At the DFT-PBE level, ScHF (space group F-43m) shows a lattice parameter a of 5.094 Å, a ρ_calc of 3.263 g/cm³ and an average nearest-neighbor distance of 2.206 Å.
According to DFT-PBE, PbMgSSe (space group P3m1) (at 2 GPa) has a lattice parameter a of 4.217 Å, a lattice constant c of 23.08 Å, a ρ_calc of 4.801 g/cm³, an average nearest-neighbor distance of 2.603 Å and a mean Mg-site bond distance (CN = 4) of 2.547 Å.
At the DFT (LDA) level, Na3SbS4 (space group P-421c) (under 3 GPa) shows a lattice parameter a of 6.778 Å, a lattice constant c of 6.821 Å, a ρ_calc of 3.381 g/cm³, an average nearest-neighbor distance of 2.511 Å and a mean Sb-site bond distance (CN = 4) of 2.341 Å.
According to DFT-PBEsol, YBa2Cu3O7 (space group Pmmm) (-1% uniaxial strain along [100]) has a lattice parameter a of 3.767 Å, a b-axis lattice constant of 3.891 Å, a lattice constant c of 11.57 Å, a ρ_calc of 6.524 g/cm³, an average nearest-neighbor distance of 2.070 Å and a min. Ba–1NN distance of 2.719 Å. As measured, YBa2Cu3O7 (Pmmm) has a = 3.819, b = 3.883, c = 11.669 Å (295 K, on the paper's own axes). As measured, unstrained YBa2Cu3O7 (Pmmm) has a density of 6.383 g/cm³ (X-ray density from unit cell dimensions).
At the DFT-PBEsol level, AuNiPdSn (space group P3m1) ((11-20) plane strained biaxially by -1.2%) shows a lattice parameter a of 3.973 Å, a lattice constant c of 5.072 Å, a ρ_calc of 11.34 g/cm³, an average nearest-neighbor distance of 2.500 Å, a min. Ni–1NN distance of 2.492 Å and a distance from nickel to the furthest atom in its first coordination sphere of 2.567 Å.
At the DFT-PBEsol level, Pb2AsTaO6 (space group Amm2) (+1% strain applied along the [001] axis) shows a lattice parameter a of 8.132 Å, a b-axis lattice constant of 5.774 Å, a lattice constant c of 6.256 Å, a ρ_calc of 8.664 g/cm³, an average nearest-neighbor distance of 1.958 Å and a min. As–1NN distance of 1.794 Å.
According to DFT-PBEsol, hcp Ni (space group P63/mmc) (-0.8% strain applied along the [1-100] axis) has a lattice parameter a of 2.434 Å, a lattice constant c of 4.021 Å, a ρ_calc of 9.398 g/cm³, an average nearest-neighbor distance of 2.434 Å, a min. Ni–1NN distance of 2.434 Å and a distance from nickel to the furthest atom in its first coordination sphere of 2.457 Å. As measured, unstrained Ni (Fm-3m) has a density of 8.8 g/cm³. As measured, unstrained Ni (α, hcp, P63/mmc) has a = 2.495, c = 4.088 Å (298 K).
According to DFT-r2SCAN, NbWCN (space group Pmma) has a lattice parameter a of 5.548 Å, a b-axis lattice constant of 2.961 Å, a lattice constant c of 5.126 Å, a ρ_calc of 11.94 g/cm³ and an average nearest-neighbor distance of 2.163 Å.
At the DFT-PBEsol level, Mg2SSe (space group P-4m2) (+1% strain applied along the [110] axis) shows a lattice parameter a of 4.110 Å, a lattice constant c of 5.757 Å, a ρ_calc of 2.726 g/cm³, an average nearest-neighbor distance of 2.488 Å, a min. S–1NN distance of 2.466 Å and a distance from sulfur to the furthest atom in its first coordination sphere of 2.466 Å.
According to DFT-r2SCAN, SnSiO4 (space group Pmmm) has a lattice parameter a of 2.947 Å, a b-axis lattice constant of 6.347 Å, a lattice constant c of 6.466 Å, a ρ_calc of 5.788 g/cm³, an average nearest-neighbor distance of 1.874 Å and a min. Si–1NN distance of 1.773 Å.
According to DFT-PBEsol, TaNbCN (space group P4/mmm) has a lattice parameter a of 3.115 Å, a lattice constant c of 4.418 Å, a ρ_calc of 11.62 g/cm³ and an average nearest-neighbor distance of 2.202 Å.
According to DFT-PBE, monoclinic Ga2O3 ((001) plane strained biaxially by +3%) has a lattice parameter a of 12.84 Å, a b-axis lattice constant of 3.180 Å, a lattice constant c of 5.807 Å, a ρ_calc of 5.416 g/cm³, an average nearest-neighbor distance of 1.904 Å and a min. Ga–1NN distance of 1.864 Å. In experiments on Ga2O3 (C2/m), a = 4.982, c = 13.433 Å (298 K, on the paper's own axes). In experiments on unstrained Ga2O3 (β, C2/m), the density is 5.863 g/cm³.
At the PBE+D3(BJ) level, BiSbTe2 (space group P3m1) ((0001) plane strained biaxially by -3.6%) shows a lattice parameter a of 4.206 Å, a lattice constant c of 24.58 Å, a ρ_calc of 7.751 g/cm³, an average nearest-neighbor distance of 3.025 Å, a min. Te–1NN distance of 2.980 Å and a distance from tellurium to the furthest atom in its first coordination sphere of 3.411 Å.
At the DFT-r2SCAN level, Ba3P (space group P63/mcm) (at 6 GPa) shows a lattice parameter a of 6.570 Å, a lattice constant c of 7.191 Å, a ρ_calc of 5.472 g/cm³, an average nearest-neighbor distance of 3.028 Å, a min. Ba–1NN distance of 3.028 Å and a distance from barium to the furthest atom in its first coordination sphere of 3.028 Å.
At the DFT (LDA) level, Hf3ZrO8 (space group P-4m2) (+1.6% biaxial strain in the (110) plane) shows a lattice parameter a of 3.553 Å, a lattice constant c of 10.33 Å, a ρ_calc of 9.613 g/cm³, an average nearest-neighbor distance of 2.055 Å, a min. Hf–1NN distance of 2.052 Å and a distance from hafnium to the furthest atom in its first coordination sphere of 2.355 Å.
According to DFT-PBE, Co2Ni2GeSi3 (space group Pm) ((001) plane strained biaxially by -1.5%) has a lattice parameter a of 5.182 Å, a b-axis lattice constant of 3.162 Å, a lattice constant c of 5.968 Å, a ρ_calc of 6.660 g/cm³, an average nearest-neighbor distance of 2.287 Å and a min. Ge–1NN distance of 2.344 Å.
According to DFT-PBEsol, Au2CuSn3 (space group C2/m) (+1% strain applied along the [010] axis) has a lattice parameter a of 21.99 Å, a b-axis lattice constant of 4.305 Å, a lattice constant c of 5.360 Å, a ρ_calc of 10.65 g/cm³, an average nearest-neighbor distance of 2.703 Å and a min. Cu–1NN distance of 2.675 Å.
At the DFT-PBE level, Ba2MnNiO6 (space group P4/mmm) (-0.5% strain applied along the [110] axis) shows a lattice parameter a of 3.917 Å, a lattice constant c of 8.102 Å, a ρ_calc of 6.468 g/cm³, an average nearest-neighbor distance of 2.105 Å, a min. O–1NN distance of 1.907 Å and a distance from oxygen to the furthest atom in its first coordination sphere of 1.959 Å.
According to DFT (LDA), Ti3Pt2CuAl6 (space group Imm2) has a lattice parameter a of 3.842 Å, a b-axis lattice constant of 3.904 Å, a lattice constant c of 23.27 Å, a ρ_calc of 7.225 g/cm³, an average nearest-neighbor distance of 2.653 Å and a min. Pt–1NN distance of 2.592 Å.
At the DFT-PBE level, Y4ZrNi25 (space group Cmmm) shows a lattice parameter a of 4.844 Å, a b-axis lattice constant of 41.91 Å and a lattice constant c of 3.950 Å.
At the PBE+U level, Rb2MnO3 (space group Cmce) shows a lattice parameter a of 5.999 Å, a b-axis lattice constant of 12.01 Å and a lattice constant c of 13.49 Å.
According to DFT-PBE, CdZnS2 (space group P-4m2) ((001) plane strained biaxially by -3%) has a lattice parameter a of 3.880 Å, a lattice constant c of 5.959 Å, a ρ_calc of 4.479 g/cm³, an average nearest-neighbor distance of 2.403 Å, a min. Cd–1NN distance of 2.539 Å and a distance from cadmium to the furthest atom in its first coordination sphere of 2.539 Å.
At the DFT (LDA) level, WGeSi (space group Cm) (+1% strain applied along the [010] axis) shows a lattice parameter a of 12.12 Å, a b-axis lattice constant of 4.623 Å, a lattice constant c of 4.576 Å, a ρ_calc of 11.26 g/cm³, an average nearest-neighbor distance of 2.589 Å and a min. W–1NN distance of 2.547 Å.
At the DFT-PBEsol level, HfTiO4 (space group I-4m2) ((001) plane strained biaxially by -1.2%) shows a lattice parameter a of 3.831 Å, a lattice constant c of 10.20 Å, a ρ_calc of 6.442 g/cm³, an average nearest-neighbor distance of 1.971 Å, a min. Hf–1NN distance of 1.999 Å and a distance from hafnium to the furthest atom in its first coordination sphere of 2.148 Å. In experiments on unstrained HfTiO4 (Pbcn), the density is 7.21 g/cm³.
At the DFT-PBE level, Ni4AuCuSn2 (space group R-3m) shows a lattice parameter a of 4.302 Å, a lattice constant c of 21.28 Å, a ρ_calc of 10.70 g/cm³, an average nearest-neighbor distance of 2.577 Å, a min. Au–1NN distance of 2.677 Å and a distance from gold to the furthest atom in its first coordination sphere of 3.069 Å.
According to DFT-PBEsol, K4HgCS (space group R3m) ((0001) plane strained biaxially by -2%) has a lattice parameter a of 5.265 Å, a lattice constant c of 25.29 Å, a ρ_calc of 3.291 g/cm³, an average nearest-neighbor distance of 2.680 Å, a min. Hg–1NN distance of 1.998 Å and a distance from mercury to the furthest atom in its first coordination sphere of 1.998 Å.
At the rev-vdW-DF2 level, Ge2As2Te5 (space group P-3m1) shows a lattice parameter a of 4.153 Å, a lattice constant c of 16.64 Å, a ρ_calc of 6.235 g/cm³, an average nearest-neighbor distance of 2.916 Å, a min. Ge–1NN distance of 2.954 Å and a distance from germanium to the furthest atom in its first coordination sphere of 2.984 Å. When it is measured, a = 4.084, c = 17.01 Å (trigonal) and the density is 6.3 g/cm³ (trigonal, X-ray density).
According to DFT-PBE, GaAlNP (space group P-6m2) has a lattice parameter a of 3.845 Å, a lattice constant c of 4.967 Å, a ρ_calc of 3.700 g/cm³ and an average nearest-neighbor distance of 2.220 Å.
At the DFT-r2SCAN level, SrAl2HfO6 (space group R32) (under 8 GPa) shows a lattice parameter a of 5.194 Å, a lattice constant c of 12.56 Å, a ρ_calc of 7.066 g/cm³, an average nearest-neighbor distance of 1.931 Å, a min. Al–1NN distance of 1.831 Å and a distance from aluminum to the furthest atom in its first coordination sphere of 1.927 Å.
At the DFT-PBE level, tetragonal zircon BiVO4 (space group I41/amd) (-2.4% strain applied along the [110] axis) shows a lattice parameter a of 7.379 Å, a lattice constant c of 6.491 Å, a ρ_calc of 6.093 g/cm³, an average nearest-neighbor distance of 1.843 Å, a min. V–1NN distance of 1.729 Å and a distance from vanadium to the furthest atom in its first coordination sphere of 1.729 Å. In experiments on unstrained BiVO4 (I41/amd), a = 7.3, c = 6.457 Å (powder). In experiments on unstrained BiVO4 (dreyerite, I41/amd), the density is 6.25 g/cm³ (X-ray).
At the PBE+D3(BJ) level, MoReSSe3 (space group P3m1) shows a lattice parameter a of 3.245 Å, a lattice constant c of 12.45 Å, a ρ_calc of 8.063 g/cm³, an average nearest-neighbor distance of 2.479 Å, a min. Re–1NN distance of 2.373 Å and a distance from rhenium to the furthest atom in its first coordination sphere of 2.557 Å.
According to DFT (LDA), KTlTeI6 (space group P42/mmc) (under 3 GPa) has a lattice parameter a of 7.639 Å, a lattice constant c of 10.69 Å, a ρ_calc of 6.031 g/cm³, an average nearest-neighbor distance of 3.051 Å and a mean distance between the I site and its first-shell neighbors of 2.836 Å.